DFT results

| crystal | space group | system | experiment | theory | volume [Å³/atom] |
|---|---|---|---|---|---|
| lonsdaleite germanium | - | - | Ge (Fd-3m): volume = 22.63 Å³/atom (diffraction) | GFN1-xTB (tight binding) | 24.4 |
| γ-Au₉In₄ | - | (001) in-plane biaxial strain of +1.5% | unstrained Au9In4 (P-43m): volume = 18.34 Å³/atom (diffraction) | r2SCAN | 19.1 |
| Lu₂GeO₂ | #139 | - | - | BEEF-vdW | 18.5 |
| InNiSb | #216 | - | - | r2SCAN | 20.1 |
| C₃H₂₀N₄O₁₀ | #42 | under 2 GPa pressure | C3H20N4O10 (Fmm2) at ambient pressure: volume = 8.10 Å³/atom (diffraction) | HSE06+D3(BJ) | 7.5 |
| CaNi2Ga | P63/mmc | - | - | HSE06 | 17.9 |
| carbon dioxide-I | - | under 4 GPa pressure | CO2 (Pa-3) at ambient pressure: volume = 14.82 Å³/atom (150 K, diffraction) | rVV10 | 11.6 |
| WCo₆ | #139 | - | - | PET-OMat-S (machine-learned potential) | 11.6 |
| CoNi2In4 | R-3m | - | - | r2SCAN | 18.8 |
| ScGa₂N₃ | #38 | - | - | HSE06 | 11.8 |
| YAu4Mg2 | I4/mmm | - | - | PBEsol | 18.9 |
| Sr2CoWO6 | Fm-3m | +1.6% biaxial strain in the (001) plane | unstrained Sr2CoWO6 (P21/c): volume = 12.39 Å³/atom (diffraction) | PBEsol | 12.4 |